Simulation summary

We ran DFT-HSE06 on Ga2MgSiN4 (space group I-42m) and found that its valence-band Nv*K* at the HSE06 level is 1.9, its smallest principal hole effective mass (HSE06) is 0.79 mₑ, its largest principal hole effective mass (HSE06) is 1.56 mₑ, its minimum vertical separation between the two highest valence bands near the VBM (HSE06) is 0.06 eV, its assured hole Fermi surface complexity factor (HSE06) is 1.8 and its assured HSE06 hole DOS effective mass is 1.73 mₑ.

When In5Cu2Zr4(100) (space group P2/m) is calculated with DFT-r2SCAN, the E_vac − EF is 4.51 eV.

We ran r2SCAN+rVV10 on TaSmB4 (space group Pbam) and found that its ΔEf is -0.67 eV/atom.

We ran r2SCAN+rVV10 on ordered Sn0.75Si0.25(112) (space group P-4m2) and found that its surface energy σ is 0.89 J m⁻².

When W2NbFeLi4O12 (space group P1) is calculated with r2SCAN+U, the G-modulus is 76 GPa and the tensile modulus is 188 GPa.

When TiC (Fm-3m) is measured, the formation enthalpy is -185 kJ/mol (NaCl type, 298 K). We ran r2SCAN+rVV10 on rock-salt TiC (space group Fm-3m) and found that its ΔEf is -1.01 eV/atom.

Experimentally, RuSe2 (Pa-3) has a volume of 17.42 Å³/atom (diffraction). When ruthenium diselenide (RuSe2) (space group Pnnm) is calculated with DFT-r2SCAN, the average volume per atom is 18.4 Å³ per atom.

When CaTi2SnO6 (space group Amm2) is calculated with G0W0 from r2SCAN (with r2SCAN's spin-orbit coupling added), the calculated Eg^dir (G0W0+SOC) is 3.59 eV and the calculated direct QP gap minus fundamental QP gap (G_0W_0, SOC included) is 0.00 eV.

We ran DFT-r2SCAN on YNiCu (space group Pmma) (remark: −2.32 eV on another face) and found that its r²SCAN adsorption energy of CO is -1.86 eV.

When ordered CdTe0.875Se0.125 (space group F-43m) is calculated with r2SCAN+rVV10, the average volume per atom is 33.8 Å³ per atom.

We ran r2SCAN+rVV10 on In3Hg2Ag3Te8 (space group P-4) and found that its calculated bandgap energy is 0.27 eV.

In experiments on Ga2Se3 (phase not stated), the formation enthalpy is -406 kJ/mol (298 K, emf cell). We ran r2SCAN+rVV10 on gallium sesquiselenide (Ga2Se3) (space group R-3m) and found that its ΔEf is -0.53 eV/atom.